Calculated properties

platinum arsenide (PtAs) in P63/mmc, (11-20) face, film 3.9 angstroms in thickness
functional: PBEsol
mean NN distance: 2.481 Å
slab thickness d between the centres of the outermost atoms: 2.460 Å
minimum nearest-neighbour distance: 2.481 Å

Al2Cu intermetallic in Cmcm, (010) face, film 5.8 angstroms in thickness
functional: PET-OMat-S (machine-learned potential)
surface energy per unit area: 1.08 J m-2

niobium molybdenum selenide (NbMoSe4) in P-6m2, neutral Nb on the Mo site, periodic cell with 24 atoms
functional: PBEsol
remark: doubtful
density of electronic states g(E) within roughly 0.4 eV on either side of the Fermi level: 0.522 states/eV per atom

MgAg3 intermetallic in I4/mmm, (100) face, film 4.1 angstroms in thickness
functional: r2SCAN
work function φ: 4.08 eV

Ta2VNbO10 in Amm2
functional: HSE06
calculated bandgap: 3.17 eV

ordered MoS1.5Se0.5 in P3m1, neutral missing S atom (site 2 of 3), periodic cell with 24 atoms
functional: r²SCAN0
calculated largest eigenvalue gap in the neighborhood of the Fermi level: 1.296 eV
calculated HOMO-LUMO gap: 1.296 eV
experiment: MoS1.5Se0.5 (alloy, P63/mmc): optical gap 1.79 eV (1 layer, photoluminescence)

MoTaS2Se2 in P-6m2, Cl substituting for S, 1 in 8
functional: r²SCAN+rVV10
density of electronic states g(E) within roughly 0.4 eV on either side of the Fermi level: 0.273 states/eV per atom

PtPdGeSi in Pmc21
functional: PET-MAD-S 1.6 (machine-learned potential)
remark: without LO-TO splitting
highest phonon wavenumber at q = 0 (without LO–TO splitting): 341 cm⁻¹